Q: What does DFT-PBE give for In₃NSb₂ in I4̄m2, No. 119?
A: The cell volume per atom is 28 Å^3/atom.

Q: What does rev-vdW-DF2 give for GeBiSb₃Te₇ in P3m1, No. 156?
A: The cell volume per atom is 32 Å^3/atom.

Task: estimate the DFT-PBEsol result for Au₃NbSe₄ in P4̄3m, No. 215.
Answer: cell volume per atom 28 Å^3/atom

Q: What does PET-OMat-S+D3(BJ) (machine-learned potential) give for Ga₃AlAs₄ in Amm2, No. 38 (-1.5% uniaxial deformation along [001])?
A: The cell volume per atom is 23 Å^3/atom.

Q: What does DFT-PBEsol give for NaW2S4 in P2/m?
A: The cell volume per atom is 19 Å^3/atom.

Task: estimate the PET-OMat-S (machine-learned potential) result for Ti2PtPdSi2 in Pmn21 (-1.2% uniaxial strain along [001]).
Answer: cell volume per atom 15 Å^3/atom

Task: estimate the PET-OMAD-S (machine-learned potential) result for GaAl3As4 in P-4m2.
Answer: cell volume per atom 23 Å^3/atom

Task: estimate the PBE+D3(BJ) result for B1 CsI.
Answer: cell volume per atom 58 Å^3/atom
In experiments on CsI (Pm-3m), the volume is 47.62 Å³/atom (diffraction).

Q: What does r2SCAN+rVV10 give for Al₃B₃N₅P in P3m1, No. 156?
A: The cell volume per atom is 9 Å^3/atom.

Task: estimate the DFT-r2SCAN result for cubic SrMoO₃ in Pm3̄m, No. 221 (under 2 GPa).
Answer: cell volume per atom 12 Å^3/atom

Q: What does PBE+D3(BJ) give for MoSSe in P63mc?
A: The cell volume per atom is 18 Å^3/atom.

Task: estimate the DFT-PBE result for HfZrNi₆ in P6̄m2, No. 187.
Answer: cell volume per atom 13 Å^3/atom

Q: What does DFT-PBEsol give for TiV₃O₆ in R3, No. 146 (+0.5% biaxial strain parallel to (0001))?
A: The cell volume per atom is 10 Å^3/atom.

Task: estimate the DFT-PBE result for Zr2Ti3N5 in C2/m (-1.5% biaxial strain in the (001) plane).
Answer: cell volume per atom 10 Å^3/atom

Task: estimate the PET-OMAD-S (machine-learned potential) result for ScGaAl₂N₄ in P3m1, No. 156.
Answer: cell volume per atom 12 Å^3/atom

Q: What does rev-vdW-DF2 give for NbMoS3Se in P3m1 (-2.4% biaxial strain in the (10-10) plane)?
A: The cell volume per atom is 18 Å^3/atom.